DFT results

formula	symmetry	case	method	remark	result	measured
Ga5InP3Sb3	P3m1	-	r2SCAN+SOC	doubtful: it includes the strain energy of another functional's geometry	formation energy -0.24 eV per atom	-
Co3Si	P6_3/mmc	-	HISS	-	density of states within about 0.2 eV of the Fermi level 0.433 states/eV per atom	-
MoBr6	R-3	-	r2SCAN+rVV10	without LO-TO splitting	highest zone-center phonon frequency 233 cm⁻¹	-
ZnMgSe2	R3m	P = 1.5 GPa	GGA-PBEsol	-	volume 23.6 Å³ per atom	-
PbCo2La2Si	P4mm	-	GGA-PBEsol	-	computed band gap 0.00 eV	-
Be2LiNaSb2	P-3m1	-	PET-OMat-S (machine-learned potential)	-	bulk modulus 36 GPa	-
Ga3InZn	Cm	-	HSE	-	computed band gap 0.00 eV	-
MoSeTe	R3m	ε_biax = +3% in the (0001) plane	HSE12	-	computed band gap 0.91 eV	-
MoPt3Cu2	P4/mmm	-	GGA-PBEsol	-	resistivity at 300 K 11.8 μΩ cm	-
LaKTe2	R3m	-	PBE0	-	computed band gap 2.98 eV	-
wurtzite BP	P63mc	-2.4% uniaxial strain along [0001]	r²SCAN	-	mean transverse strain 0.111 %	-
GaZnCo6Ge4	P6/mmm	-	AM05	-	density of states within about 0.4 eV of the Fermi level 0.904 states/eV per atom; spin polarisation near the Fermi level -9.59 %; largest spin moment on one atom 0.421 μB	-
In2Ni	P4/mmm	-	GGA-PBEsol	-	elastic Debye temperature 278.6 K	-
Au6PdIn	I4/mmm	-	PET-OMat-S (machine-learned potential)	-	lowest optical phonon at the zone centre (negative if imaginary) 42.51 cm⁻¹	-
CsKCaH4	I4mm	-	PET-OMAD-S+D3(BJ) (machine-learned potential)	-	shear modulus (Hill average) 13.22 GPa; Young's modulus (Hill average) 32.28 GPa; elastic constant C11 45.41 GPa; elastic constant C12 7.90 GPa; elastic constant C13 6.82 GPa; elastic constant C33 40.18 GPa	-
ZnPd2Zr3	P4mm	-	r²SCAN	-	formation energy -0.51 eV per atom	-
RuTi5	Cmmm	-	HSE	-	lowest optical phonon at the zone centre (negative if imaginary) 118.2 cm⁻¹	-
SnAuY	P6_3mc	-	DFT-LDA	-	volume 22.1 Å³ per atom	volume 22.87 Å³/atom (diffraction)
IrRuTiMg	F-43m	ε_biax = -1% in the (111) plane	HSE	-	lowest optical phonon at the zone centre (negative if imaginary) 176.4 cm⁻¹	-
InAl4P4Sb	R3m	-1.5% uniaxial strain along [11-20]	r²SCAN	-	mean transverse strain 0.366 %	-
Mg3ZnTe4	P-43m	-	r²SCAN	-	computed band gap 2.42 eV	-
Co3Fe2Mn	P4/mmm	ε_biax = -1.2% in the (110) plane	HSE	-	volume 11.7 Å³ per atom	-
AgPtTi6	Pm-3	-	r2SCAN+rVV10	doubtful: the average over energy may be far from the value at the Fermi level itself, and can even change the other way	density of states within about 0.2 eV of the Fermi level 1.067 states/eV per atom	-
Ti3TaC	Pm-3m	-	GGA-PBEsol	without LO-TO splitting	highest zone-center phonon frequency 621 cm⁻¹	-